Computed values

Within SevenNet-0 (machine-learned potential), Pb2AsNbO6 in Pmm2 (remark: doubtful: it relaxed to a cell whose proportions differ from the given one's by over 8%; without LO-TO splitting) is found to have a highest Γ-point phonon frequency of 788 cm-1. rock-salt VN in Fm-3m was studied in GFN1-xTB (tight binding) (remark: without LO-TO splitting), where its highest Γ-point phonon frequency equals 350 cm-1. Within LDA, wurtzite GeSi in P6_3mc (remark: without LO-TO splitting) is found to have a highest Γ-point phonon frequency of 413 cm-1. When Si0.5Ge0.5 (diamond-type random alloy, Fd-3m) is measured, the highest zone-centre phonon is 490 cm⁻¹ (film, 300 K, Raman scattering). IrO4Ta in Cmmm was studied in PBE (remark: without LO-TO splitting), where its highest Γ-point phonon frequency equals 712 cm-1. Cd7SSe3Te3 in Cm was studied in PET-OMat-S (machine-learned potential) (remark: without LO-TO splitting), where its highest Γ-point phonon frequency equals 193 cm-1. GeO3Sn in Pm-3m (constrained to the GeTiO3 lattice) was studied in PBEsol (remark: without LO-TO splitting), where its highest Γ-point phonon frequency equals 962 cm-1. Within PBEsol, InSnTe2 in P4/mmm (+1% biaxial strain in the (001) plane) (remark: without LO-TO splitting) is found to have a highest Γ-point phonon frequency of 106 cm-1. AsB2Sb in P3m1 was studied in PET-OMAD-S (machine-learned potential) (remark: without LO-TO splitting), where its highest Γ-point phonon frequency equals 652 cm-1. Co2P (dicobalt phosphide) in Fm-3m was studied in PBE (remark: without LO-TO splitting), where its highest Γ-point phonon frequency equals 400 cm-1. Within PBE, Cu2O2Sr in I4_1/amd (+1.6% (001) biaxial strain) (remark: without LO-TO splitting) is found to have a highest Γ-point phonon frequency of 578 cm-1. Within PET-MAD-S 1.6 (machine-learned potential), Au4C3 in R-3m (remark: without LO-TO splitting) is found to have a highest Γ-point phonon frequency of 493 cm-1. Within PET-OMat-S+D3(BJ) (machine-learned potential), CCu4S6Si in C2 (remark: without LO-TO splitting) is found to have a highest Γ-point phonon frequency of 883 cm-1. theta-aluminium oxide in C2/m (-0.5% axial strain in the [010] direction) was studied in PET-OMAD-S (machine-learned potential) (remark: without LO-TO splitting), where its highest Γ-point phonon frequency equals 813 cm-1. Experimentally, unstrained Al2O3 (corundum, R-3c) has a highest zone-centre phonon of 751 cm⁻¹ (ceramic, Raman backscattering). Within rev-vdW-DF2, HfPtS2Se2 in P3m1 (remark: without LO-TO splitting) is found to have a highest Γ-point phonon frequency of 313 cm-1. O6Sr2TiZr in Amm2 was studied in MACE-MPA-0 (machine-learned potential) (remark: without LO-TO splitting), where its highest Γ-point phonon frequency equals 787 cm-1. Within optB88-vdW, MoTe4W in P-6m2 (+0.5% (0001) biaxial strain) (remark: without LO-TO splitting) is found to have a highest Γ-point phonon frequency of 270 cm-1. Within PBE+D3(BJ), alpha-stannous oxide in P4/nmm (-1.6% (001) biaxial strain) (remark: without LO-TO splitting) is found to have a highest Γ-point phonon frequency of 480 cm-1. SeTe in P3_221 (+1.6% (0001) biaxial strain) was studied in r2SCAN+rVV10 (remark: without LO-TO splitting), where its highest Γ-point phonon frequency equals 184 cm-1. An isolated sheet of AgBiP2Te6 was studied in revPBE+D3(BJ) (remark: without LO-TO splitting), where its highest Γ-point phonon frequency equals 352 cm-1. AlN2Y in P-6m2 was studied in LDA (remark: without LO-TO splitting), where its highest Γ-point phonon frequency equals 670 cm-1. Within AM05, BGaN2 in P3m1 (remark: without LO-TO splitting) is found to have a highest Γ-point phonon frequency of 1064 cm-1. Within PBEsol, MgPb in Pmma (-1.5% (001) biaxial strain) (remark: without LO-TO splitting) is found to have a highest Γ-point phonon frequency of 184 cm-1. YIn2AlN4 in I4/mmm (at 2 GPa) was studied in MACE-MPA-0+D3(BJ) (machine-learned potential) (remark: without LO-TO splitting), where its highest Γ-point phonon frequency equals 535 cm-1. Within PET-MAD-S 1.6 (machine-learned potential), tetragonal tin monophosphide (-1% (001) biaxial strain) (remark: without LO-TO splitting) is found to have a highest Γ-point phonon frequency of 278 cm-1. Within LDA, SiP2O7 (silicon diphosphate) in P6_3/m (remark: without LO-TO splitting) is found to have a highest Γ-point phonon frequency of 1289 cm-1. Experimentally, SiP2O7 (cubic, Pa-3) has a highest zone-centre phonon of 1234 cm⁻¹ (polycrystal, Ag mode, Raman spectroscopy). Within PBEsol, rock-salt tantalum monocarbide (remark: without LO-TO splitting) is found to have a highest Γ-point phonon frequency of 561 cm-1. Within PBE, SiSn in P6_3mc (remark: without LO-TO splitting) is found to have a highest Γ-point phonon frequency of 336 cm-1. Within MACE-MPA-0 (machine-learned potential), Al2CuRu in Cmme (remark: without LO-TO splitting) is found to have a highest Γ-point phonon frequency of 462 cm-1. Al12CuRu in Amm2 (under an applied pressure of 10 GPa) was studied in r2SCAN (remark: without LO-TO splitting), where its highest Γ-point phonon frequency equals 490 cm-1. YSc2InN4 in P4mm (-1.5% biaxial strain in the (001) plane) was studied in PBEsol (remark: without LO-TO splitting), where its highest Γ-point phonon frequency equals 596 cm-1. Within PBE, HfTi3 in P4/mmm (remark: without LO-TO splitting) is found to have a highest Γ-point phonon frequency of 217 cm-1. Within PBE+D3(BJ), GaIn3SSe3 in P3m1 (remark: without LO-TO splitting) is found to have a highest Γ-point phonon frequency of 272 cm-1.